Simulation summary

formula & space group & case & experiment & theory & remark & result \\
\hline
fct CoPt & - & - & magnetic anisotropy constant 4.9 MJ/m³ & DFT (PBEsol) & doubtful & magnetocrystalline anisotropy K per atom (K > 0 for an easy axis) 0.678 meV per atom; magnetocrystalline anisotropy constant K (K > 0 for an easy axis) 8.409 MJ/m³; orbital moment of the most magnetic element 0.089 μB \\
W2CoPtNi2 & P4mm & - & - & DFT (PBEsol) & doubtful & magnetocrystalline anisotropy K per atom (K > 0 for an easy axis) -0.080 meV per atom; magnetocrystalline anisotropy constant K (K > 0 for an easy axis) -0.992 MJ/m³ \\
MnTeS2 & R-3m & +2% biaxial strain in the (0001) plane, other dimensions held & - & DFT (PBEsol) & doubtful & magnetocrystalline anisotropy K per atom (K > 0 for an easy axis) -0.089 meV per atom \\
TaFeIrNi & Pmmm & - & - & DFT (PBEsol) & doubtful & magnetocrystalline anisotropy K per atom (K > 0 for an easy axis) 0.061 meV per atom; magnetocrystalline anisotropy constant K (K > 0 for an easy axis) 0.753 MJ/m³ \\
HfTaCoSi2 & I-4m2 & - & - & DFT (PBEsol) & doubtful & magnetocrystalline anisotropy K per atom (K > 0 for an easy axis) 0.046 meV per atom \\
MoMnFeZn & F-43m & -4.5% biaxial strain in the (001) plane & - & DFT-LDA & doubtful & magnetocrystalline anisotropy K per atom (K > 0 for an easy axis) 0.008 meV per atom; magnetocrystalline anisotropy constant K (K > 0 for an easy axis) 0.115 MJ/m³; orbital moment of the most magnetic element 0.020 μB; strain-induced change in total energy 34.51 meV per atom; mean in-plane stress (negative in compression) -8.085 GPa \\
Mn2Ir4TlAl & P4/mmm & - & - & DFT (PBEsol) & not the ground state; doubtful & magnetocrystalline anisotropy K per atom (K > 0 for an easy axis) 0.260 meV per atom; magnetocrystalline anisotropy constant K (K > 0 for an easy axis) 2.891 MJ/m³ \\
FeIr4In3 & P4/mmm & +2.4% biaxial strain in the (001) plane, other dimensions held & - & DFT (PBEsol) & doubtful & magnetocrystalline anisotropy K per atom (K > 0 for an easy axis) 0.255 meV per atom; magnetocrystalline anisotropy constant K (K > 0 for an easy axis) 2.471 MJ/m³ \\
FeIrNi6 & P4/mmm & - & - & DFT-LDA & doubtful & magnetocrystalline anisotropy K per atom (K > 0 for an easy axis) 0.026 meV per atom; magnetocrystalline anisotropy constant K (K > 0 for an easy axis) 0.383 MJ/m³ \\
Fe2PtCoNi4 & P4/mmm & - & - & DFT (PBEsol) & doubtful & magnetocrystalline anisotropy K per atom (K > 0 for an easy axis) -0.142 meV per atom; magnetocrystalline anisotropy constant K (K > 0 for an easy axis) -2.023 MJ/m³ \\
Fe2PtPd & Pmmm & - & - & DFT (PBEsol) & doubtful & magnetocrystalline anisotropy K per atom (K > 0 for an easy axis) -0.050 meV per atom; magnetocrystalline anisotropy constant K (K > 0 for an easy axis) -0.602 MJ/m³ \\
FePt2Zn & P4/mmm & - & - & DFT-LDA & doubtful & magnetocrystalline anisotropy K per atom (K > 0 for an easy axis) 0.255 meV per atom; magnetocrystalline anisotropy constant K (K > 0 for an easy axis) 3.071 MJ/m³ \\